Computed values

Compound; Symmetry; Case; Method; Remark; Volume [Å³ per atom]; lab value
ordered W0.5Mo0.5SSe; P3m1; -2% (0001) biaxial strain; GFN1-xTB (tight binding); -; 17.6; -
CuAu-I ordered In0.5Ga0.5As; P-4m2; -; PBE; -; 26.6; -
BiVC2; P63mc; -2.4% (0001) biaxial strain; PBE+D3(BJ); -; 16.0; -
ordered Sc0.5Ga0.5N; P4/mmm; at 3 GPa; SevenNet-0 (machine-learned potential); -; 10.6; -
Sr3ZrTi2O9; P4/mmm; -1% (110) biaxial strain; r2SCAN; -; 12.6; -
ordered SrZr0.5Ti0.5O3; I4/m; -; PBEsol; -; 12.7; -
calcite-type zinc(II) carbonate; -; at 5 GPa; PBE; -; 9.5; ZnCO3 (R-3c) at ambient pressure: volume 9.39 Å³/atom (diffraction)
CrNb2CN2; Immm; -; PET-OMat-S (machine-learned potential); -; 10.6; -
mercuric phosphide; Pn-3m; -; MACE-MPA-0 (machine-learned potential); -; 25.6; -
ordered PtS0.5Se1.5; P21/m; -; GFN1-xTB (tight binding); doubtful: it relaxed to a cell whose proportions differ from the given one's by over 8%; 19.2; -
Mn2CrCP; Cmcm; -; PBE; -; 10.6; -
ordered Cd0.5Zn0.5S; P-4m2; P-4m2 atomic arrangement; PBE; -; 23.0; -
rock-salt TiN; Fm-3m; at 3 GPa; PBEsol; -; 9.2; TiN (Fm-3m) at ambient pressure: volume 9.49 Å³/atom (diffraction)
SnGeO4; P21/c; +3% biaxial strain in the (001) plane; PBE; -; 11.6; -
CrAsCl; P3m1; -; rev-vdW-DF2; not the ground state; 19.8; -
Cs2CuF4; I4/mmm; at 2 GPa; MACE-MPA-0 (machine-learned potential); -; 18.8; -
BaSrZrPbO6; Pmmm; -; rVV10+U; -; 15.5; -
YFe2Si2; I4/mmm; -; PBEsol; -; 14.5; -
ordered In0.5Ga0.5Te0.5Se0.5; P2/m; at 3 GPa; PET-OMat-S (machine-learned potential); -; 24.9; -
Ti2Pb3C3Sn2; R3m; -; SevenNet-l3i5 (machine-learned potential); -; 21.3; -
In2AlSb3; Imm2; -; MACE-MPA-0 (machine-learned potential); -; 33.8; -
MgScAlO4; R3m; +0.5% (0001) biaxial strain; rigid-ion Morse (force field); -; 10.8; -
As2AlB3N6; P3m1; -; GFN1-xTB (tight binding); -; 10.8; -
Ga2AlN3; P3m1; -0.75% (0001) biaxial strain; SevenNet-l3i5+D3(BJ) (machine-learned potential); -; 11.0; -
RbYCdN2; P222; -2.4% (100) biaxial strain; PET-OMAD-S (machine-learned potential); -; 22.9; -
PbAl2HfO6; Imm2; -; SevenNet-l3i5 (machine-learned potential); -; 10.8; -
Li4YVO6; C2; -; PBEsol; -; 9.4; -
MoP; P-6m2; -; MS2; -; 14.4; volume 14.35 Å³/atom (diffraction)
ordered AlTe0.5Se0.25S0.25; P3m1; -; PET-OMat-S+D3(BJ) (machine-learned potential); -; 26.5; -
cubic Laves phase GdPt2; -; -; PBEsol; -; 18.4; volume 18.54 Å³/atom (diffraction)
ordered Ge0.625Si0.375; Cm; -; LDA; -; 21.4; -
InSc2F9; Cmmm; -; PET-MAD-S 1.6 (machine-learned potential); -; 16.8; -